First-principles data

tetragonal ordered W₀.₅Mo₀.₅O₃ [P4cc], -1% isotropic strain within the (110) plane by revPBE => calculated E_g^dir 0.796 eV
Al2AsSb [P-4m2] by PBE+D3 => calculated E_g^dir 0.695 eV
Al2AsBi [P3m1], on the lattice of Al2AsSb by HSE06 (remark: doubtful: the step to a band edge, which was taken from another method's bands, may not hold here) => calculated E_g^dir 0.410 eV
tetragonal ordered Hf₀.₂₅Zr₀.₇₅O₂ [P4̄m2], uniaxially strained by -1.6% along [001] by HSE06@PBE => calculated E_g^dir 6.118 eV
hexagonal Ba₂H₃NO₆ [P6̄2m] by HSE06@PBE => calculated E_g^dir 4.707 eV
chalcopyrite magnesium silicon nitride, uniaxially strained by -2.25% along [110] by HSE06@PBE => calculated E_g^dir 5.026 eV [measured: MgSiN2 (Pna21): smallest direct gap = 6.35 eV (film, optical transmittance)]
Zn3S2Te [P3m1] by optB86b-vdW => calculated E_g^dir 0.171 eV
zinc-blende boron nitride, uniaxially strained by -3% along [111] by GW (G₀W₀@LDA) => calculated E_g^dir 10.80 eV [measured: BN (hexagonal (layered), P63/mmc): smallest direct gap = 6.42 eV (film, 300 K, photocurrent excitation spectroscopy)]